Simulation summary

compound	symmetry	system	functional	remark	highest phonon wavenumber at q = 0 (without LO–TO splitting) [cm⁻¹]	experiment
monoclinic TaZr2Se4Te2	C2/m	-	rVV10	without LO-TO splitting	233	-
trigonal Al3PAsSb	P3m1	+0.8% (11-20) biaxial strain	r²SCAN	without LO-TO splitting	425	-
rhombohedral ordered Si0.5Ge0.375Sn0.125	R3m	-	r²SCAN	without LO-TO splitting	473	-
tetragonal Sc2S	I4/mmm	-	GGA-PBEsol	without LO-TO splitting	303	-
tetragonal AlInNbHf	P4mm	-	HSE06	without LO-TO splitting	328	-
rhombohedral Cs3PS3	R3m	uniaxial strain ∥ [1-100]: +0.75%	r²SCAN	without LO-TO splitting	446	-
cubic CaF2	Fm-3m	uniaxial strain ∥ [110]: +1%	r2SCAN+D4	without LO-TO splitting	332	unstrained CaF2 (fluorite, Fm-3m): highest zone-centre phonon = 320 cm⁻¹ (Raman spectroscopy)
Ag2SnSb	R3m	-	GGA-PBEsol	without LO-TO splitting	135	-
D022 Ga3Nb	-	-	r²SCAN	without LO-TO splitting	249	-
VS2	R3m	-	r2SCAN+D3(BJ)	without LO-TO splitting	443	VS2 (P-3m1): highest zone-centre phonon = 390 cm⁻¹ (powder, 5 K, far-infrared absorption in a CsI pellet)
orthorhombic AlIn2BSb4	Amm2	-	GGA-PBEsol	without LO-TO splitting	475	-
tetragonal ZnCoMn2	P4mm	+1.5% (100) biaxial strain	PET-OMat-S (machine-learned potential)	without LO-TO splitting	241	-
tetragonal CoFeTa4	I422	-	r²SCAN	without LO-TO splitting	304	-
monoclinic VWNb2C4	Cm	-	GGA-PBEsol	without LO-TO splitting	696	-
tetragonal GaHg2CuTe4	I-4	-	r²SCAN	without LO-TO splitting	202	-
triclinic MoN2F4	P-1	under an applied pressure of 2 GPa	r2SCAN+rVV10	without LO-TO splitting	2416	-
rhombohedral Ga2Se2Te	R-3m	(0001) plane strained biaxially by +1%, remaining dimensions unchanged	r2SCAN+rVV10	without LO-TO splitting	231	-
Ti3Ru	Immm	-2% biaxial strain in the (001) plane	PET-MAD-S 1.6 (machine-learned potential)	without LO-TO splitting	295	-
monoclinic GaAlIn4P2As4	Cm	+1.5% (001) biaxial strain	GGA-PBEsol	without LO-TO splitting	338	-
ZrMoSe4	P-6m2	on the lattice of TiMoSe4	r2SCAN+rVV10	without LO-TO splitting	341	-
PdCu2	C2/m	+1.2% uniaxial strain along [100]	GGA-PBEsol	without LO-TO splitting	248	-
K2Ca2SbBi	P4mm	-	r²SCAN	without LO-TO splitting	199	-
orthorhombic SbNbO4	Cmc21	+1.6% (001) biaxial strain	PET-MAD-S 1.6+D3(BJ) (machine-learned potential)	without LO-TO splitting	857	-
D03-ordered AlFe3	-	+2.4% (111) biaxial strain	PET-OMat-S (machine-learned potential)	without LO-TO splitting	353	-